* LuTi3C3 [Cc]: r2SCAN meta-GGA D_calc 6.618 g/cm3, mean NN distance 2.090 Å, cell parameter a 7.686 Å, unit-cell edge length b 9.579 Å, c 6.127 Å, β (conventional cell) 127.9 degrees
* Ti4SnSb [P-6m2]: MS2 (remark: doubtful: it includes the strain energy of another functional's geometry) formation energy per atom -0.44 eV/atom
* calcium molybdenum oxide (Ca2MoO4) [I4/mmm, no. 139]: r2SCAN meta-GGA theoretical bandgap energy 0.00 eV
* manganese boride (Mn3B4) [Immm, no. 71]: DFT (PBEsol) cell parameter a 2.917 Å, unit-cell edge length b 2.935 Å, c 12.63 Å, D_calc 6.388 g/cm3, mean NN distance 1.905 Å, minimum first-shell coordination distance d_min of B 1.704 Å; vs experiment: a = 2.96, b = 3.032, c = 12.86 Å (diffraction, on the paper's own axes), density = 6.12 g/cm³
* Mg6Pb2Se4Te3S [Fmm2, no. 42], under biaxial strain of -1% in the (001) plane: HSE06 hybrid DFT cell parameter a 8.666 Å, unit-cell edge length b 8.790 Å, c 26.12 Å, D_calc 4.310 g/cm3, mean NN distance 2.641 Å, minimum first-shell coordination distance d_min of Te 2.757 Å
* SrAsP2 [P-1, no. 2], lattice parameters set to BaAsP2 values: DFT (PBEsol) bulk modulus B 31 GPa
* Fe6BP2 [P-62m, no. 189], ferromagnetic configuration: AM05 magnetic moment 1.26 μB per atom
* zinc nitride (Zn4N) [Pm-3m, no. 221]: DFT (PBEsol) (remark: without LO-TO splitting) highest optical phonon frequency at Γ 428 1/cm
* Mo4AlGeC2 [P-6m2], +2.4% biaxial strain in the (10-10) plane, other dimensions held: r²SCAN+rVV10 theoretical bandgap energy 0.00 eV
* HfNb2Mo [Immm]: r2SCAN meta-GGA D_calc 10.51 g/cm3, mean NN distance 2.767 Å, cell parameter a 3.287 Å, unit-cell edge length b 4.713 Å, c 9.385 Å, ⟨d⟩ from the Hf site to its 14 NNs 3.066 Å
* tantalum iridium ruthenium silicide (Ta2Ir5RuSi4) [I4/mmm, no. 139]: MACE-MPA-0 (machine-learned potential) formation energy per atom -0.60 eV/atom
* intermetallic MoRu8 [I4/mmm, no. 139]: HSE06 hybrid DFT formation energy per atom 0.13 eV/atom
* Cu3Na3As2Se2S6 [P1, no. 1]: DFT (PBEsol) volume 21.8 Å³ per atom
* Y2Pt3Pd3 [Pmmm]: LAK volume 18.3 Å³ per atom
* vanadium ruthenium platinum silicide (V2RuPt3Si4) [P-4m2, no. 115], at 15 gigapascals: r2SCAN meta-GGA volume 14.3 Å³ per atom
* MgPt2Al [P4/mmm], +1% uniaxial strain along [001]: r2SCAN meta-GGA mean density of states in a window of roughly ±0.2 eV centred on E_F 0.253 states/eV per atom, mean Fermi velocity ⟨v_F⟩ 8.254 10⁵ m/s, strain energy 0.593 meV/atom, uniaxial stress (+ tensile, − compressive) 1.390 GPa
* Co7Au [Fm-3m]: PBEsol+SOC magnetic moment 1.47 μB per atom
* KSbF6 [Fm-3m, no. 225]: r2SCAN meta-GGA m_e* 1.07 m_0
* lanthanum scandium oxide (La4Sc2O) [I4/mmm, no. 139]: MACE-MPA-0 (machine-learned potential) lowest Γ-point phonon frequency excluding acoustic modes (imaginary reported as negative) 51.43 1/cm
* Y3CoC4 [C2/m], on the lattice of Ca3CoC4: HSEsol mean density of states in a window of roughly ±0.2 eV centred on E_F 0.268 states/eV per atom
* Fe2Si [P-3m1], -0.8% uniaxial strain along [0001]: DFT (PBEsol) mean density of states in a window of roughly ±0.2 eV centred on E_F 0.576 states/eV per atom, spin polarisation in the vicinity of the Fermi level 53.12 %, maximum site-projected spin moment 2.513 Bohr magnetons, magnetocrystalline anisotropy energy E_MCA (positive favors an easy axis) -0.044 meV/atom, magneto-crystalline anisotropy energy (MAE) per volume (positive values favour an easy axis) -0.684 MJ/m³, m_L (most magnetic element) 0.014 Bohr magnetons
* intermetallic Cr8Ir [I4/mmm, no. 139]: r2SCAN meta-GGA cell parameter a 8.590 Å, c 2.842 Å, D_calc 9.631 g/cm3, mean NN distance 2.395 Å, minimum first-shell coordination distance d_min of Ir 2.564 Å, first-shell Ir bond distance (max.) 2.884 Å
* wurtzite InAs: TPSS theoretical bandgap energy 0.00 eV; vs experiment: InAs (wurtzite, P63mc): band gap = 0.48 eV (nanostructure, 10 K, polarized photocurrent spectroscopy)
* intermetallic Ta2W3Ga [Cmmm, no. 65]: r2SCAN meta-GGA mean density of states in a window of roughly ±0.2 eV centred on E_F 0.578 states/eV per atom
* sodium chromium hydride (Na3CrH6) [C2/m, no. 12], under biaxial strain of -1% in the (001) plane: r2SCAN meta-GGA volume 11.0 Å³ per atom
* hafnium platinum sulfide (Hf2PtS6) [C2/m, no. 12], at 6 gigapascals: HLE17 theoretical lowest direct band-gap energy E_dir 1.073 eV
* rubidium lithium zirconium sulfide (Rb2Li2ZrS4) [C2, no. 5]: r²SCANh (remark: doubtful: it includes the strain energy of another functional's geometry) E_rel (reference: C222 ordering, 100% unlike pairs) 121.8 meV/atom
* W4Pd [Fmmm]: EAM (force field) arithmetic mean of the Voigt and Reuss shear moduli 118.6 GPa, modulus of elasticity (Hill average) 310.2 GPa, Hill-averaged Poisson ratio 0.308, polycrystalline longitudinal elastic wave velocity v_l 4.956 km s⁻¹, transverse elastic wave velocity in the polycrystal 2.610 km s⁻¹, θ_D from elastic constants 344.4 K
* titanium iridium rhodium arsenide (Ti4IrRh3As4) [P-43m, no. 215]: MN15-L m_e* 0.62 m_0
* iron iridium silicide (Fe3IrSi4) [R3, no. 146]: HSE06 hybrid DFT magnetic moment 0.62 μB per atom
* tantalum gallium selenide (Ta2GaSe2) [R-3m, no. 166]: rev-vdW-DF2 formation energy per atom -0.42 eV/atom
* LiH3N3C3Se3Cl [R3m]: DFT (PBEsol) lowest Γ-point phonon frequency excluding acoustic modes (imaginary reported as negative) -68.60 1/cm